DFT results

Crystal	Symmetry	Case	Theory	Remark	Result	measured
K₂O	Pnma, no. 62	-	r²SCAN	-	optical dielectric constant calculated with r2SCAN 3.02	-
CaAl₂SiC₃	Pnma, no. 62	-	derived from diffusion Monte Carlo on cohesion (with LDA's fixed nodes) and from the RPA on formation and cohesion (on r2SCAN's orbitals)	-	cohesive energy missed by the RPA 0.29 eV per atom	-
Ti3V10O16	R-3m	-	r2SCAN+U	-	cell volume per atom 11 A^3/atom	-
LiBSe₂O₈	P4̄, no. 81	-	r²SCAN	-	incompressibility 27 GPa	-
Na₂Mn₃O₄	P3̄m1, no. 164	-	r2SCAN+U	-	shear modulus G 33 GPa; Young's modulus E 84 GPa	-
MgW₂MoN₆	P1, no. 1	-	HSE	-	theoretical energy gap 0.7 eV	-
Fe₃Pd₂Pt	Cmmm, no. 65	-	r²SCAN	-	self-consistent r2SCAN anisotropy field 3.4 T; magnetic hardness parameter κ (self-consistent r2SCAN) 1.07; upper bound on the magnetic energy product calculated self-consistently with r²SCAN 443 kJ/m³; r2SCAN saturation magnetization μ_0M_s 1.49 T	-
Ni₆CrO₈	Fm3̄m, no. 225	-	r2SCAN+U	the magnetic order is undecided	total magnetic moment per atom 0.1 μ_B/atom	-
LiCo₂Si(210) slab	Fm3̄m, no. 225	NM calculation	r²SCAN	-	electron work function 3.8 eV	-
BaFeSn	Pmma	-	r²SCAN	-	cell volume per atom 30 A^3/atom	-
Cu₃AsTe₄	I4̄2m, no. 121	-	r2SCAN+rVV10	-	cell volume per atom 26 A^3/atom	-
Ti₅Mn₂In₃	P4/mmm, no. 123	-	r²SCAN	-	total magnetic moment per atom 0.0 μ_B/atom	-
ZnBeS₂	R3m, no. 160	-	r²SCAN	-	shear modulus G 47 GPa; Young's modulus E 119 GPa	-
Nb₃N₂	P3̄1m, no. 162	-	r²SCAN	-	ρ_calc 8.21 g/cm3; ΔE vs. competing phases 29 meV/atom; E_coh per atom 6.91 eV per atom; density of states at the Fermi level 0.32 per eV per atom	-
InVO4	I41/a	-	r²SCAN	-	cell volume per atom 11 A^3/atom	InVO4 (Cmcm): volume 13.53 Å³/atom (diffraction)
PtAu₂O₅	P2/m, no. 10	-	r²SCAN	the magnetic order is undecided	maximum atomic magnetic moment μ_max 0.22 Bohr magnetons; magnetic polarization J 0.07 T; magnitude of the spin polarization at the Fermi level 37 %; FM stabilisation energy against the most favourable competing order 2 meV per magnetic atom	-
Ag₂Fe₂ZrO₅	C2/m, no. 12	-	r2SCAN+U	-	cell volume per atom 14 A^3/atom	-
cubic perovskite NaSbO₃	-	-	r²SCAN	-	ρ_calc 5.40 g/cm3; ΔE vs. competing phases 129 meV/atom; E_coh per atom 4.09 eV per atom	NaSbO3 (R-3): density 4.8 g/cm³ (powder, commercial grade, about 95% pure)
ZnFeZrS₇	Pm, no. 6	NM calculation	r2SCAN+rVV10	-	E_f -0.7 eV per atom	-
FeB2	R-3m	-	r²SCAN	-	total magnetic moment per atom 0.0 μ_B/atom	-
SrZrSi	Cmcm, no. 63	-	r²SCAN	-	cell volume per atom 29 A^3/atom	-
palmierite-type Sr₃V₂O₈(101̄1) slab	-	-	r²SCAN	-	ionisation energy 5.0 eV	-
SrFe₂Si₂(001) slab	I4/mmm, no. 139	NM calculation	GGA-PBEsol	-	E_surf 1.2 J m-2	-
1T-ZrS₂	P3̄m1, no. 164	-	r²SCAN	-	ρ_calc 3.59 g/cm3; ΔE vs. competing phases -62 meV/atom; E_coh per atom 5.64 eV per atom	density 3.82 g/cm³ (pycnometry), cohesive energy 5.98 eV per atom (heats of formation)